First-principles data

Task: estimate the r2SCAN+rVV10 result for B1 Cl2 N1 Sr1 (P321, No. 150).
Answer: heat of formation -2.2 eV/atom

Task: estimate the DFT code (PBEsol) result for Si: silicon with 1 N and 1 H added, and 3 Si removed, in charge state −2, structure 2d3ea0.
Answer: E_rel (start = 0) -0.59 eV

Q: What does r2SCAN meta-GGA give for Ba1 Pd2 Sr1 (Fm-3m, No. 225)?
A: The atomic volume is 27 Å^3/atom.

Task: estimate the r2SCAN+D4 result for Hf2N2ICl (P21/m).
Answer: calculated smallest direct gap 2.08 eV

Task: estimate the HSE06 hybrid DFT result for F3 I1 Th1 (Pnma, No. 62).
Answer: calculated band gap 3.7 eV

Task: estimate the HSE06 hybrid DFT result for H1 K1 S1 Si1 (Pnma, No. 62).
Answer: calculated smallest direct gap 2.12 eV

Task: estimate the DFT code (PBEsol) result for HfO2: the (−111) surface of monoclinic HfO2 with 1 O and 4 H added, structure 6d732a.
Answer: E_rel (start = 0) -2.40 eV

Q: What does r2SCAN meta-GGA give for NaCuO2 (C2/m)?
A: The crystal density is 4.32 g/cm^3 and the cohesive energy per atom is 3.82 eV/atom.

Q: What does r2SCAN+rVV10 give for monoclinic Na2CO3?
A: The magnetization M is 0.0 Bohr magnetons per atom.

Task: estimate the r2SCAN, against HSE06's band edges result for interstitial H in MgGa2S4 (I-4).
Answer: depth of the hydrogen interstitial donor level below the conduction band edge 1.28 eV, acceptor ionization energy 2.63 eV and deepest defect energy level (above the VBM or below the CBM, whichever is closer) 1.28 eV

Task: estimate the r2SCAN meta-GGA result for C1 Co2 Hf1 Si1 (Cmcm, No. 63).
Answer: highest magnetic moment on any atom 0.65 Bohr magnetons, J_s 0.00 T, magnitude of the spin polarisation P at the Fermi energy 0.0 % and E(lowest non-FM order) − E(FM) -10.9 meV per magnetic atom

Task: estimate the r2SCAN solubility by mass action in a pair-diffusion simulation result for 60 nm of Si with 1×10²¹ cm⁻³ P on 1×10¹⁸ cm⁻³ In, after 0.001 s at 1175 °C with 0.6 times the interstitials.
Answer: activated dopant concentration at the surface 26.8 10¹⁹ cm⁻³

Q: What does r2SCAN+rVV10 give for Nd1 Te4 Tl1 (P4/nbm, No. 125) (remark: 4f moments left out)?
A: The magnetization M is 0.0 Bohr magnetons per atom.

Q: What does r2SCAN meta-GGA give for LaIrGe2 (Cmcm)?
A: The crystal density is 9.48 g/cm^3, the ΔE vs. competing phases is -24 meV per atom, the cohesive energy per atom is 5.59 eV/atom and the N(E_F) is 0.48 per eV per atom.

Q: What does r2SCAN meta-GGA give for Hf2CSe MAX phase?
A: The crystal density is 11.73 g/cm^3, the cohesive energy per atom is 7.02 eV/atom and the N(E_F) is 0.145 per eV per atom.

Task: estimate the DFT (PBEsol) result for Al4 N1 Na1 O6 Ra1 (P63mc, No. 186).
Answer: shallow-donor binding energy in the hydrogenic effective-mass approximation 52.83 meV, hydrogenic donor radius 12.5 angstrom and static dielectric constant for point-charge screening 11.3

Task: estimate the HSE06 hybrid DFT result for NaAcSe2 (R-3m).
Answer: calculated band gap 3.1 eV

Q: What does r2SCAN meta-GGA give for hexagonal Nb5Ge3?
A: The atomic volume is 17 Å^3/atom.

Q: What does r2SCAN meta-GGA give for Ca1 Sc2 Si2 Th1 (P21/m, No. 11)?
A: The magnetization M is 0.4 Bohr magnetons per atom.

Q: What does RPBE give for the (311) surface of ZrTc2Sb (Fm-3m)?
A: The DFT-RPBE adsorption energy E_ads of N is -1.31 eV.

Task: estimate the DFT code (r2SCAN, Freysoldt) result for C-doped Al32Ga12In4N48 under +2% strain.
Answer: depth of the transition level between the +1 and −1 charge states 0.302 eV and effective electron correlation energy U 2.58 eV

Q: What does r2SCAN+rVV10 give for F8 Pd1 Sn1 (C2/m, No. 12)?
A: The E_exf per unit area is 17.9 meV Å⁻².

Task: estimate the r2SCAN meta-GGA result for the (110) surface of Ca2AcMg4Ge4 (Immm).
Answer: work function Φ 2.3 eV

Q: What does our DFT code (r2SCAN) give for AlP with 10% InP, doped with 10^19.34 cm⁻³ Be, grown at 1000 °C with anion share 0.7?
A: The log10 p (cm^-3) is 19.18, the acceptor ionization energy is 0.0770 eV, the log10 of the compensating charge concentration in cm⁻³ is 17.91 and the dopant supersaturation is -0.000493 eV.

Task: estimate the VASP (PBEsol, Makov-Payne) result for Sn in Al27Ga21N48.
Answer: depth of the transition level between the +1 and −1 charge states -0.188 eV, effective electron correlation energy U 0.465 eV and energy for optical ionization 1.03 eV

When Cl2 Hg3 Te2 (I213) is measured, the density is 7.12 g/cm³ (powder).
Task: estimate the r2SCAN+rVV10 result for Cl2 Hg3 Te2 (I213, No. 199).
Answer: crystal density 7.63 g/cm^3, ΔE vs. competing phases -59 meV per atom and cohesive energy per atom 1.96 eV/atom

Task: estimate the r2SCAN+rVV10 result for LiRhSb (P4/nmm).
Answer: magnetization M 0.0 Bohr magnetons per atom

Measurements on Mg2 Zn11 (Pm-3) find a volume of 16.04 Å³/atom (diffraction).
Task: estimate the DFT (PBEsol) result for Mg2 Zn11 (Pm-3, No. 200).
Answer: atomic volume 15 Å^3/atom

Q: What does HSE06 hybrid DFT give for Ga1 S3 Tl3 (P-1, No. 2)?
A: The calculated band gap is 1.9 eV.

Q: What does HSE (33% exact exchange) give for a cubic GaN crystal with 10^15.2 magnesium atoms per cubic centimeter, grown at 800 °C and anion share 1 in a hydrogen ambient of 10^−1 bar and subsequently heat-treated at 800 °C (remark: hydrogen from H2 or its compound with the anion, whichever gives it the lower chemical potential)?
A: The acceptor ionization energy is 0.351 eV.

Q: What does r2SCAN+rVV10 give for a (100)-oriented surface of O4 Te1 Zr1 (P21/c, No. 14)?
A: The VBM depth below vacuum (semi-local functional) is 5.86 eV and the semilocal EA is 1.97 eV.

Task: estimate the DFT code (PBE) result for MgZn3Se3Te/Ga2In2PAs3 (cation first, ε = +0% in Ga2In2PAs3) (remark: positive if it keeps its carrier in the second material).
Answer: valence band discontinuity 0.982 eV and offset between the conduction band minima 0.0931 eV